DFT results

Within r²SCAN+SOC, HfTi4N4 in #87 is found to have a volume of 10.9 Å^3/atom.
Within r²SCAN+SOC, Ti3MoCu2 in #123 is found to have a volume of 14.8 Å^3/atom.
Within MACE-MPA-0 (machine-learned potential), FeAl6Si2 in #189 is found to have a volume of 15.0 Å^3/atom.
Within r²SCAN+SOC, La3N2S in #164 is found to have a volume of 20.8 Å^3/atom.
Li2SiF6 in #150 was studied in HSE, where its volume equals 9.9 Å^3/atom.
MgCdPbHgSe4 in I-4 was studied in PET-OMat-S (machine-learned potential), where its volume equals 31.8 Å^3/atom.
Within PET-OMat-S (machine-learned potential), BaPbCl4 in #123 is found to have a volume of 31.5 Å^3/atom.
Within r²SCAN+D3(BJ), CaInN in P4/nmm is found to have a volume of 17.9 Å^3/atom.
Within MACE-MPA-0 (machine-learned potential), HfTi2Fe3Ir2RhGa3 in #8 is found to have a volume of 14.0 Å^3/atom.
As measured, RbNaS (P4/nmm) has a volume of 27.78 Å³/atom (diffraction). Within PET-OMAD-S (machine-learned potential), RbNaS in P4/nmm is found to have a volume of 27.2 Å^3/atom.
LaNiRhSn2 in #129 was studied in r²SCAN, where its volume equals 20.9 Å^3/atom.
LuS2 in #12 was studied in HSE, where its volume equals 21.8 Å^3/atom.